## GaSF (#156), at 0.5 GPa
r2SCAN+D3(BJ) results
volume per atom: 18.9 A^3/atom

## C16H12N2O8PtS4 (P-1), at 8 GPa
HISS+SOC results
remark: doubtful
directionally averaged hole effective mass (harmonic mean): 4.838 m₀

## krypton (#194), at 2 GPa
rev-vdW-DF2 results
volume per atom: 35.5 A^3/atom

## Co3Zn2Pb (#164)
PET-OMat-S (machine-learned potential) results
lowest zone-center optical phonon frequency (negative if imaginary): 107.9 cm^-1

## FeSnNi6 (#123)
SOGGA results
spectral reflectance at 589 nm: 67.51 %
real refractive index (589 nm): 2.280
589 nm extinction coefficient: 4.161
real refractive index (193 nm): 1.331
193 nm extinction coefficient: 2.028

## W2Mn3Co (#166)
WC results
N(E) within ~0.2 eV of E_F: 1.044 states/eV per atom

## Cs2KInCl4 (#8)
AM05 results
calculated minimum direct energy gap: 3.095 eV

## CuSiP2 (#122), -3.6% uniaxial strain along [100], other dimensions held
r2SCAN results
N(E) within ~0.2 eV of E_F: 0.496 states/eV per atom
uniaxial stress (+ tensile, − compressive): -3.875 GPa

## Ti2Ag (#139), +1.5% uniaxial strain along [100], other dimensions held
LDA results
N(E) within ~0.2 eV of E_F: 0.734 states/eV per atom
average electron speed at the Fermi level: 3.152 10⁵ m/s

## Fe2Te3O12 (#14)
HSE06 results
remark: not the ground state
calculated E_gap: 3.55 eV

## Ti3NbSi2 (#63)
r2SCAN results
volume per atom: 15.6 A^3/atom

## Al7PAs2Sb4 (R3m), at 2 GPa
r2SCAN+D4 results
volume per atom: 25.2 A^3/atom

## Ba2ZrPbO6 (#12)
r2SCAN results
median energy of optical excitations: 7.959 eV

## MnAl2 (P4/mmm), spins parallel
PBEsol results
calculated E_gap: 0.00 eV

## Nb3Mo2Ru (#65), -0.75% biaxial strain in the (001) plane
r2SCAN results
longest Ru–neighbour distance in the first coordination sphere: 2.776 Å
lattice strain Δd/d_0 of the (001) planes: 0.497 %

## cadmium silicon phosphide (#122), -2.4% uniaxial strain along [110]
vdW-DF-cx results
electron band mass: 0.33 m₀

## Y4HfRh5 (#123)
r2SCAN results
N(E) within ~0.2 eV of E_F: 0.466 states/eV per atom

## C5H10N2O7P2 (#2)
r2SCAN+D4 results
remark: doubtful
electron band mass: 7.98 m₀

## Fe3Sn (P63/mmc), +1% uniaxial strain along [1-100]
PBEsol results
magnetic moment: 1.65 μB/atom
experiment: Fe3Sn (P63/mmc): net moment = 1.7 μB/atom (at 2 K, by SQUID magnetometry, on a single crystal)

## SrSn2NiF8 (P2/m)
PBEsol results
mean Sn-site bond distance (CN = 6): 2.387 Å

## ordered Mg0.5Zn0.5Ag (#123)
WC results
N(E) within ~0.2 eV of E_F: 0.259 states/eV per atom

## Ga5Au2SnSb (#44)
LDA results
remark: doubtful: it includes the strain energy of another functional's geometry
formation enthalpy: -0.03 eV/atom

## Mg3Hg2SeTe4 (R3m), -2% biaxial strain in the (0001) plane
PBEsol results
calculated E_gap: 0.37 eV

## BaIn4Sb2 (#12), +1.5% shear strain between [001] and [010]
HSE06 results
N(E) within ~0.2 eV of E_F: 0.234 states/eV per atom

## AuZn2Pb (#123)
r2SCAN results
density: 11.20 g/cc
mean nearest-neighbour distance: 2.840 Å
unit cell dimension a: 3.235 Å
unit-cell parameter c: 7.581 Å
mean Pb-site bond distance (CN = 10): 3.257 Å

## CsInS2 (#166)
PBEsol results
remark: doubtful
directionally averaged hole effective mass (harmonic mean): 0.681 m₀

## vacancy-ordered double perovskite Rb2PtCl6 (Fm-3m), -0.5% biaxial strain in the (001) plane
CHGNet 0.3.0 (machine-learned potential) results
elastic strain energy: 0.065 meV per atom
⟨σ_∥⟩ (tension positive): -0.071 GPa

## Mo2Re2SSe7 (#8)
LDA results
remark: doubtful: it includes the strain energy of another functional's geometry
formation enthalpy: -0.51 eV/atom

## CeGa (#63)
TM results
N(E) within ~0.2 eV of E_F: 2.013 states/eV per atom
average electron speed at the Fermi level: 0.990 10⁵ m/s
spin polarization around the Fermi energy: 66.81 %
maximum local spin moment: 0.790 μB

## β-tungsten carbide
WC results
N(E) within ~0.2 eV of E_F: 0.549 states/eV per atom
average electron speed at the Fermi level: 7.162 10⁵ m/s

## SnGeSSe3 (#156), +2.4% biaxial strain in the (0001) plane, other dimensions held
SevenNet-0+D3(BJ) (machine-learned potential) results
elastic strain energy: 10.26 meV per atom
⟨σ_∥⟩ (tension positive): 2.706 GPa

## HfPtSSe3 (#6)
HSE06+D3 results
density: 7.909 g/cc
mean nearest-neighbour distance: 2.477 Å
unit cell dimension a: 6.056 Å
length of lattice vector b: 3.670 Å
unit-cell parameter c: 6.071 Å
angle between the a and c axes of the conventional cell: 90.26 deg